DFT results

Crystal  Space group  System  Functional  Remark  Result  experimental value
graphite (C)  P63/mmc  +0.5% biaxial strain in the (0001) plane  LDA  -  lowest zone-center optical phonon frequency (negative if imaginary) 44.18 cm⁻¹  -
monoclinic Mo3S6Se2V  Pm, monoclinic  -  PBE+D3(BJ)  -  atomic volume 17.6 A^3/atom  -
Bi4AsO4Br  C2/m  at 0.5 GPa  PBE  -  largest Bi–ligand distance in the first coordination shell 2.434 angstrom; relative change in volume ΔV/V0 -1.143 %  -
orthorhombic Cu5NiSn2  Pmm2, orthorhombic  +1.6% uniaxial strain along [010], other dimensions held  r²SCAN  -  DOS within ~0.2 eV of EF 0.348 states/eV per atom  -
tetragonal Si11Sn  P-4m2, tetragonal  +3% biaxial strain in the (001) plane  GFN1-xTB (tight binding)  -  strain-induced change in total energy 14.49 meV/atom; mean biaxial stress (tension positive) 3.277 GPa  -
cubic CdCl3Cs  Pm-3m, cubic  -  PBEsol  -  lowest zone-center optical phonon frequency (negative if imaginary) 50.09 cm⁻¹; one-third of the trace of the high-frequency dielectric tensor 3.570; direction-averaged n(0) 1.889; optical anisotropy Δn (ne − no) 0.000  CdCl3Cs (P63/mmc): refractive index 1.75 (at 589 nm, along c, grain immersion in white light)
PbMg2SeTe2  Imm2  +1% uniaxial strain along [010]  SevenNet-l3i5 (machine-learned potential)  -  atomic volume 36.6 A^3/atom  -
monoclinic CoLa2O6V  P21/c, monoclinic  -  PBE+U  -  magnetic moment per atom 0.40 Bohr magnetons per atom  -
monoclinic AgH8Li2N4Na  C2, monoclinic  +1.2% uniaxial strain along [001]  vdW-DF2  -  harmonic average of the effective mass of holes over crystal directions 1.764 m_0  -
hexagonal BN  P-6m2, hexagonal  +3% biaxial strain in the (0001) plane  GFN1-xTB (tight binding)  doubtful  harmonic average of the effective mass of holes over crystal directions 1.985 m_0  -
KI  Fm-3m  -  PBEsol  -  volumetric mass density 3.197 g/cc; ⟨dNN⟩ 3.506 angstrom; length of lattice vector a 7.013 angstrom; mean I-site bond distance (CN = 6) 3.506 angstrom  density 3.13 g/cm³ (theoretical density), a = 7.066 Å (fcc, 298 K)
NbP  I41md  -2% biaxial strain in the (001) plane  PBEsol  -  strain-induced change in total energy 15.30 meV/atom; mean biaxial stress (tension positive) -7.747 GPa  -
Sn6GeSi3  Cm  -  PBEsol  -  ΔEf 0.10 eV/atom  -
cubic AlBa2O6Ta  Fm-3m, cubic  -  HSE06@PBE  -  computed minimum direct band gap 5.373 eV  -
beta-Ge3N4  P63/m  started as P63  PET-OMAD-S (machine-learned potential)  -  E − E(I-43d) -46.83 meV/atom  -
rhombohedral CdHgS2  R3m, rhombohedral  -  PBEsol  without LO-TO splitting  top zone-centre optical mode 292 cm⁻¹  -
hexagonal Os  P63/mmc, hexagonal  -  PBEsol  -  length of lattice vector a 2.724 angstrom; c-axis length 4.305 angstrom; volumetric mass density 22.83 g/cc; ⟨dNN⟩ 2.666 angstrom  a = 2.734, c = 4.32 Å (299 K), density 22.57 g/cm³ (hexagonal, 298 K)
cubic Cs2I6InK  Fm-3m, cubic  +2.4% biaxial strain in the (001) plane  r²SCAN  -  computed minimum direct band gap 1.676 eV  -
monoclinic C4CrNbTa2V2  Pm, monoclinic  -  MACE-MPA-0 (machine-learned potential)  -  lowest zone-center optical phonon frequency (negative if imaginary) 104.7 cm⁻¹  -
Hf2N  P42/mnm  +1% uniaxial strain along [001]  CHGNet 0.3.0 (machine-learned potential)  -  atomic volume 15.6 A^3/atom  -
tetragonal FeMnPdPt  P4mm, tetragonal  -  PBEsol  -  atomic volume 13.9 A^3/atom  -
monoclinic Co2FeNi  C2/m, monoclinic  -  LDA  -  magnetic moment per atom 1.60 Bohr magnetons per atom  -
monoclinic B4CoFeNi2  Cm, monoclinic  -  MACE-MPA-0 (machine-learned potential)  -  S-wave velocity of the polycrystalline material 4.058 km s⁻¹; elastic Debye temperature θD 677.0 K  -
GeSe  -  nanosheet  PBE  -  electron affinity 3.61 eV  -